DFT results

PBEsol gives BaAlGaSe4 [Ama2] a hole eff. mass (directional harmonic avg.) of 0.637 m_0, a Hill-averaged shear modulus GH of 16.96 GPa, a Hill Young's modulus EH of 42.88 GPa, a highest Γ-point phonon frequency of the simulation cell of 383.9 cm⁻¹, a mixing energy relative to BaGa2Se4 and BaAl2Se4 in the Cccm structure of 1.108 meV atom⁻¹ and a polycrystalline Poisson's ratio ν (Hill average) of 0.264.
LDA gives AgCsSe [P63/mmc] a volume of 29.8 Å^3/atom.
r2SCAN+SOC predicts that AlZn2YMg [I-4m2] has a ΔHf of -0.36 eV atom⁻¹.
PET-OMAD-S (machine-learned potential) predicts that TeO3 [R-3c] (-1.5% uniaxial strain along [0001]) has a volume of 12.2 Å^3/atom. Experiment gives unstrained TeO3 (R-3c) a volume of 11.27 Å³/atom (diffraction).
PBE0-1/3 predicts that GaIn4P2Sb3 [R3m] has a calculated E_gap of 1.05 eV.
AM05 predicts that Pt3Nb2 [I4/mmm] (on the lattice of Hf2Pt3) has a density of states within about 0.2 eV of the Fermi energy of 1.071 states/eV per atom.
r2SCAN predicts that CrMnB2 [Amm2] (remark: without LO-TO splitting) has a top zone-centre optical mode of 770 cm⁻¹.
LDA predicts that CrMo2W [F-43m] (-2.25% biaxial strain in the (001) plane, other dimensions held) has a lowest optical-branch frequency at the BZ center (negative for an imaginary mode) of 194.6 cm⁻¹.
PBEsol predicts that Cs3TaO2S2 [Imm2] has a static relative permittivity of 6.7.
r2SCANh predicts that ScOBr [C2/m] has a calculated E_gap of 4.53 eV.
GFN1-xTB (tight binding) predicts that In5P4Sb [R3m] has a volume of 27.9 Å^3/atom.
rev-vdW-DF2 gives ZnCuScMg [F-43m] a ΔHf of -0.28 eV atom⁻¹.
r2SCAN+SOC predicts that MgYAuGa [F-43m] (-1% uniaxial strain along [110]) has a volume of 20.2 Å^3/atom.
PBEsol gives GaIrRuV [F-43m] (at 4.5 GPa) a density of states within about 0.2 eV of the Fermi energy of 0.977 states/eV per atom, a mean Fermi speed of 1.661 10⁵ m/s, a spin polarization P close to the Fermi level of 75.11 % and a largest local magnetic moment (spin contribution) of 0.899 μB.
MACE-MPA-0 (machine-learned potential) gives Zr2N2O [C2/m] a volume of 14.2 Å^3/atom.
r2SCAN predicts that Ag2InGaO4 [R-3m] (1 + 1 superlattice) has a 300 K lattice thermal conductivity (LTC) transverse to the c axis of 12.18 W/(m·K).